Simulation summary

formula  symmetry  case  theory  calculated max. energy gap near EF [eV]  calculated E_LUMO − E_HOMO [eV]  observed
kyanite (Al2SiO5)  P-1  -  PBE0  8.494  8.494  band gap 9.4 eV (kyanite, 300 K, normal-incidence specular reflectance)
stannite Cu2HgSnS4  -  point defect Zn_Hg, substituted fraction x = 1/4  HSE06 hybrid DFT  0.857  0.857  undoped Cu2HgSnS4 (I-42m): band gap 0.83 eV (powder, UV/Vis/NIR diffuse reflectance)